NaErSe2 in R-3m was studied in HSE06, where its average volume per atom equals 25 Å³/atom.
monoclinic MgCdSi2Sb2As2 in C2, monoclinic was studied in mBEEF, where its average volume per atom equals 27 Å³/atom.
In4AlP4Bi in Imm2 was studied in HSE12s, where its average volume per atom equals 27 Å³/atom.
Within PBEsol, ZrRuPtZn in Pmmm is found to have an average volume per atom of 15 Å³/atom.
orthorhombic calcium indium oxide in Cmcm, orthorhombic (+1.5% equibiaxial strain in (100)) was studied in HSE06, where its average volume per atom equals 13 Å³/atom.
tetragonal Cs2SnCl4I2 in I4/mmm, tetragonal was studied in LAK, where its average volume per atom equals 36 Å³/atom.
orthorhombic NiCu in Pmma, orthorhombic was studied in SevenNet-l3i5 (machine-learned potential), where its average volume per atom equals 11 Å³/atom.
trigonal In7Sn2 in P-31m, trigonal (-0.8% equibiaxial strain in (11-20)) was studied in OFR2, where its average volume per atom equals 26 Å³/atom.
BaCuAgSnS3Se in P1 was studied in HSE06, where its average volume per atom equals 26 Å³/atom.
Within r2SCAN, Cd2Ge2P3Sb in C2 is found to have an average volume per atom of 24 Å³/atom.
cubic rubidium hexafluorotantalate(V) in Fm-3m, cubic was studied in PBEsol, where its average volume per atom equals 26 Å³/atom.
Within SG4, hexagonal Nb4GaGeC2 in P-6m2, hexagonal is found to have an average volume per atom of 14 Å³/atom.
tetragonal Co4Si in I4/m, tetragonal was studied in PET-OMat-S (machine-learned potential), where its average volume per atom equals 11 Å³/atom.
triclinic SiGeN2O in P1, triclinic (-0.75% equibiaxial strain in (001)) was studied in PBEsol, where its average volume per atom equals 12 Å³/atom.
Within SCAN, tetragonal MgTl2SiSe4 in I-42m, tetragonal (+1% equibiaxial strain in (001)) is found to have an average volume per atom of 27 Å³/atom.
Within r²SCAN+D3(BJ)-ATM, orthorhombic TaTiMo2 in Cmmm, orthorhombic is found to have an average volume per atom of 16 Å³/atom.
cubic AuInSn in F-43m, cubic was studied in PBEsol, where its average volume per atom equals 24 Å³/atom.
Within LDA, antiperovskite Li3TeH is found to have an average volume per atom of 14 Å³/atom.
Ga4PAs2Sb in I-4 was studied in PBEsol, where its average volume per atom equals 23 Å³/atom.
Within HSE12s, tetragonal Na2TlPSe4 in I-42m, tetragonal (P = 6 GPa) is found to have an average volume per atom of 24 Å³/atom.
Within r2SCAN, TiTaW4 in Cmmm is found to have an average volume per atom of 16 Å³/atom.
AuCu5 in P-62m was studied in PBEsol, where its average volume per atom equals 12 Å³/atom.
Within GFN1-xTB (tight binding), GeSi3 in Pmn21 is found to have an average volume per atom of 23 Å³/atom.
tetragonal ScTi3Ag4 in I4mm, tetragonal was studied in r²SCAN+SOC, where its average volume per atom equals 18 Å³/atom.
rhombohedral ordered In0.2Al0.8P in R3m, rhombohedral was studied in LDA, where its average volume per atom equals 21 Å³/atom.
Within HISS, rhombohedral FrInSe2 in R-3m, rhombohedral is found to have an average volume per atom of 31 Å³/atom.
Within PET-OMat-S (machine-learned potential), Ti2InC MAX phase is found to have an average volume per atom of 15 Å³/atom.
Within PET-OMat-S (machine-learned potential), orthorhombic Tl5P3S3 in Pmm2, orthorhombic is found to have an average volume per atom of 30 Å³/atom.
tetragonal TaRh in P4/mmm, tetragonal was studied in PET-OMat-S (machine-learned potential), where its average volume per atom equals 16 Å³/atom.
Within LDA, LiIO3 in P63 is found to have an average volume per atom of 12 Å³/atom. In experiments on it, the volume is 13.44 Å³/atom (diffraction).
tetragonal MgSc2Rh in P4mm, tetragonal (P = 6 GPa) was studied in r2SCAN, where its average volume per atom equals 19 Å³/atom.
Rb2SnHg2Te4 in C2/m was studied in MS0, where its average volume per atom equals 37 Å³/atom.